DFT results

antiperovskite PdMn₃N (Pm3̄m) by r2SCAN meta-GGA → largest atomic moment 3.32 μB, magnetisation 0.00 T, size of the spin polarisation at Fermi level 0.00 %, lead of parallel spins over the best other order -104 meV per magnetic atom
SnMn (P4/nmm) by r2SCAN meta-GGA → largest atomic moment 3.75 μB, magnetisation 1.05 T, size of the spin polarisation at Fermi level 23 %, lead of parallel spins over the best other order 61 meV per magnetic atom
Co₄FeMn₃ (P4/mmm) by r2SCAN meta-GGA → largest atomic moment 3.13 μB, magnetisation 2.172 T, size of the spin polarisation at Fermi level 79 %, lead of parallel spins over the best other order 86 meV per magnetic atom
nickel chromate (NiCrO₄) (Cmcm) by r2SCAN meta-GGA → largest atomic moment 1.57 μB, magnetisation 0.00 T, lead of parallel spins over the best other order -15 meV per magnetic atom
farringtonite-type cobalt phosphate by r2SCAN+U+rVV10 → largest atomic moment 2.65 μB, magnetisation 0.00 T, lead of parallel spins over the best other order -6 meV per magnetic atom; vs expt.: ordered moment = 3.49 μB (single crystal, for Co, 4.2 K, single-crystal neutron diffraction)
CePd2Ga3 (P6/mmm) by r2SCAN+rVV10 (remark: the magnetic order is undecided) → largest atomic moment 0.87 μB, magnetisation 0.00 T, size of the spin polarisation at Fermi level 0.00 %, lead of parallel spins over the best other order -2 meV per magnetic atom
MnPtF6 (R-3) by r2SCAN+U → largest atomic moment 4.20 μB, magnetisation 0.00 T, lead of parallel spins over the best other order -6 meV per magnetic atom
Fe₆LiGe₄ (R3̄m) by r2SCAN meta-GGA → largest atomic moment 2.58 μB, magnetisation 0.00 T, size of the spin polarisation at Fermi level 0.00 %, lead of parallel spins over the best other order -30 meV per magnetic atom
Ir₃Sr₂O₈ (R3̄m) by r2SCAN meta-GGA (remark: the magnetic order is undecided) → largest atomic moment 0.12 μB, magnetisation 0.06 T, size of the spin polarisation at Fermi level 67 %
beta-sodium ferrite by r2SCAN+U → largest atomic moment 3.70 μB, magnetisation 0.00 T, lead of parallel spins over the best other order -282 meV per magnetic atom; vs expt.: ordered moment = 4.2 μB (β, for Fe, 290 K); NaFeO2 (R-3m): saturation moment per atom = 1.25 μB (in a saturating field, pulsed-field magnetization to 25 T)
Ga₃Fe₅ (Cmmm) by r2SCAN meta-GGA → largest atomic moment 2.78 μB, magnetisation 1.50 T, size of the spin polarisation at Fermi level 12 %, lead of parallel spins over the best other order 74 meV per magnetic atom
Fe₅ZrSi₃ (P6₃/m) by r2SCAN meta-GGA (remark: the magnetic order is undecided) → largest atomic moment 2.70 μB, magnetisation 0.25 T, size of the spin polarisation at Fermi level 14 %, lead of parallel spins over the best other order -1 meV per magnetic atom